Calculated properties

r2SCAN+rVV10 predicts that MnRh2TeSe3 in No. 166 has a volume of 21.5 Å³ per atom.

r2SCAN predicts that NaGeH3 in No. 160 has a volume of 14.8 Å³ per atom.

In the lab, Fe2NiGa (Fm-3m) shows a volume of 12.07 Å³/atom (diffraction). PBE gives Fe2NiGa in Imma a volume of 11.9 Å³ per atom.

PBE predicts that K3Au3Bi2 in No. 166 has a volume of 32.6 Å³ per atom.

When Hg2P2Se6 (C2/c) is measured, the volume is 25.06 Å³/atom (diffraction). r2SCAN+rVV10 predicts that Hg2P2Se6 in P-31c has a volume of 25.2 Å³ per atom.

As measured, K2B12H12 (Fm-3) has a volume of 11.55 Å³/atom (diffraction). r2SCAN+rVV10 gives K2B12H12 in No. 202 a volume of 10.9 Å³ per atom.

r2SCAN+rVV10 predicts that Te2S3 in No. 62 has a volume of 26.8 Å³ per atom.

HSE06+D3 predicts that Ag2TiSe3 in No. 42 has a volume of 26.4 Å³ per atom.

r2SCAN gives Cs2AsF5 in Cm a volume of 20.5 Å³ per atom.

r2SCAN predicts that Ti3VNi3 in No. 187 has a volume of 13.3 Å³ per atom.

Experimentally, LuCrO4 (I41/amd) has a volume of 12.71 Å³/atom (diffraction). r2SCAN+U predicts that zircon-type LuCrO4 has a volume of 12.6 Å³ per atom.

r2SCAN predicts that BaMgSi2O6 in I4/m has a volume of 14.1 Å³ per atom.

r2SCAN gives Ba8Ni2Cd7 in No. 139 a volume of 35.1 Å³ per atom.

r2SCAN predicts that BaGaPbH in No. 156 has a volume of 25.2 Å³ per atom.

r2SCAN gives CsClF in I4/mcm a volume of 28.7 Å³ per atom.

r2SCAN+rVV10 gives TlYS2 in No. 166 a volume of 25.8 Å³ per atom.

r2SCAN predicts that KSrSbF6 in No. 143 has a volume of 15.2 Å³ per atom.

In the lab, As2Se3 (P21/c) shows a volume of 25.62 Å³/atom (diffraction). r2SCAN+rVV10 predicts that As2Se3 in No. 164 has a volume of 23.4 Å³ per atom.

PBEsol gives NaVWO6 in P3 a volume of 12.6 Å³ per atom.

r2SCAN gives LaTc4O12 in Im-3m a volume of 12.9 Å³ per atom.

r2SCAN+rVV10 predicts that RhOF in No. 59 has a volume of 11.4 Å³ per atom.

PBE gives Cs3MnCl5 in No. 140 a volume of 37.2 Å³ per atom.

r2SCAN predicts that LiBC3 in No. 25 has a volume of 8.6 Å³ per atom.

r2SCAN gives ZrTi2N4 in No. 166 a volume of 11.9 Å³ per atom.